Computed values

Within LAK, W3MoO12 (space group P4mm) is found to have a computed widest band gap in the vicinity of the Fermi level of 0.603 eV and a computed electronic gap between occupied and empty levels of 0.603 eV.

tetragonal CsKNa₂ (space group P4/mmm, #123) was studied in DFT (PBEsol), where its average volume per atom equals 59 Å3/atom.

A two-dimensional (2D) nanosheet of monoclinic S₄SnTi (space group P2/m, #10) (layer number N = 1) was studied in DFT (LDA), where its energy of cleavage equals 0.3 J/m^2.

Within HSE03, BaSe (space group I4/mmm) (under -0.75% of biaxial strain in the (001) plane) is found to have a computed widest band gap in the vicinity of the Fermi level of 2.441 eV and a computed electronic gap between occupied and empty levels of 2.441 eV. In experiments on unstrained BaSe (phase not stated), the band gap is 3.42 eV (2 K, indirect, X-Γ).

Within DFT (PBEsol), the monoclinic C₄PdPtRb₄(010) surface (space group C2/m, #12) (10.7 Å slab) is found to have an E_vac − E_VBM of 2.3 eV.

The (100) surface of orthorhombic Co₂C (dicobalt carbide) (space group Pnnm, #58) (6.5 Å slab) was studied in DFT (r2SCAN) (remark: doubtful), where its WF equals 4.5 eV.

Within DFT (r2SCAN), the (010) surface of TaNbC2 (space group C2/m) (7.9 Å film) is found to have a computed band gap of 0.0 eV.

the Heusler MnNi₂Sn(110) surface (space group Fm3̄m, #225) (6.3 Å slab) was studied in DFT (LDA), where its average DOS within approximately ±0.2 eV of the Fermi level equals 0.564 states/eV per atom, its spin polarization ratio near the Fermi energy equals -18.56 % and its largest single-site spin moment (m_max) equals 4.105 μ_B.

Within DFT (PBEsol), δ-hafnium nitride is found to have an average DOS within approximately ±0.4 eV of the Fermi level of 0.290 states/eV per atom.

the ilmenite lithium niobate(0001) surface (18.9 Å slab) was studied in PET-OMat-S (machine-learned potential), where its E_surf equals 0.2 J/m^2.

the orthorhombic B₂InMn₂(100) surface (space group Cmmm, #65) (8.6 Å slab) was studied in DFT (PBEsol) (remark: doubtful), where its WF equals 4.4 eV.

Within DFT (PBEsol), Li2AuSn (space group F-43m) is found to have an average DOS within approximately ±0.2 eV of the Fermi level of 0.249 states/eV per atom and a mean Fermi speed of 10.62 10⁵ m/s.

The (110) surface of tetragonal NaC (sodium carbide) (space group I4₁/acd, #142) (4.8 Å slab) was studied in LAK, where its conduction band minimum below the vacuum level equals 0.8 eV.

Within DFT (PBE), the orthorhombic GeNi₂Si(010) surface (space group Pmc2₁, #26) (11.5 Å slab) is found to have a WF of 4.4 eV.

the face-centered cubic rhodium(111) surface (4.4 Å slab) was studied in WC, where its average DOS within approximately ±0.2 eV of the Fermi level equals 1.851 states/eV per atom.

Within DFT (LDA), monoclinic BaS₂Sn (space group P2₁/c, #14) is found to have an average volume per atom of 27 Å3/atom. In experiments on it, the volume is 28.57 Å³/atom (diffraction).

the zincblende zinc oxide(110) surface (9.8 Å slab) was studied in GLLB-SC, where its computed band gap equals 2.8 eV. Experimentally, bulk ZnO (zinc blende, F-43m) has a band gap of 3.27 eV.

A neutral S-on-Se antisite in Zn4TeSe2S (space group P-42m) (32-atom cell) was studied in HSE06@PBE, where its computed widest band gap in the vicinity of the Fermi level equals 2.014 eV and its computed electronic gap between occupied and empty levels equals 2.014 eV.

monoclinic MgO₄Zn₃ (space group Cm, #8) was studied in rigid-ion Morse (force field), where its average volume per atom equals 12 Å3/atom.

Within SevenNet-l3i5+D3(BJ) (machine-learned potential), tetragonal Br₈CdLi₂Na₄ (space group I4/mmm, #139) is found to have an E_f of -1.6 eV/atom.

hexagonal CsLiS (space group P6₃/mmc, #194) was studied in rSCAN (remark: doubtful: it includes the strain energy of another functional's geometry), where its E_f equals -1.3 eV/atom.

The (110) surface of HfZr2N3 (space group I4/mmm) (4.6 Å film) was studied in DFT (r2SCAN) (remark: doubtful: it includes the strain energy of another functional's geometry), where its E_surf equals 1.6 J/m^2.

Within hybrid DFT (HSE06), a two-dimensional (2D) nanosheet of Ge₄SSe₃ is found to have a computed band gap of 1.8 eV.

Within DFT (PBEsol), the (100) surface of ScBSe3 (space group I-4m2) (7.2 Å film) is found to have an E_surf of 0.4 J/m^2.

Within optB88-vdW, the (11-20) surface of Ge3C (space group P3m1) (5.5 Å film) (remark: doubtful) is found to have an average DOS within approximately ±0.2 eV of the Fermi level of 0.135 states/eV per atom.

Within DFT (r2SCAN), a two-dimensional (2D) nanosheet of hexagonal MoSeTe (space group P6₃mc, #186) (2L) (remark: doubtful) is found to have a conduction band minimum below the vacuum level of 4.9 eV.

H substituting for O (next to 3 In and 1 Zn) in CdZnIn4O8 (space group I-4m2) (1 in 16) was studied in MACE-MPA-0+D3(BJ) (machine-learned potential), where its substitution energy E_sub equals 3.9 eV.

Within DFT (PBEsol), the (11-20) surface of Cd5S4Se (space group R3m) (8.3 Å film) is found to have an average nearest-neighbor distance ⟨d_NN⟩ of 2.486 Å, a film thickness measured between the outermost atomic centers of 7.029 Å and a minimum atomic pair distance r_min of 2.458 Å.

Within DFT (LDA), orthorhombic CuInO₄Sn (space group Imma, #74) is found to have an average DOS within approximately ±0.4 eV of the Fermi level of 0.202 states/eV per atom, a spin polarization ratio near the Fermi energy of -51.90 % and a largest single-site spin moment (m_max) of 0.208 μ_B.

Within DFT (PBEsol), the NaCl-type lutetium bismuthide(001) surface (9.3 Å slab) (remark: doubtful) is found to have an average DOS within approximately ±0.2 eV of the Fermi level of 0.134 states/eV per atom.

Within DFT (r2SCAN), the monoclinic Al₆NbTa(010) surface (space group C2/m, #12) (7.7 Å slab) is found to have a WF of 4.4 eV.

Within PBE+D3(BJ), rhombohedral K2Sn2O3 (space group R-3m) is found to have a computed band gap of 1.1 eV.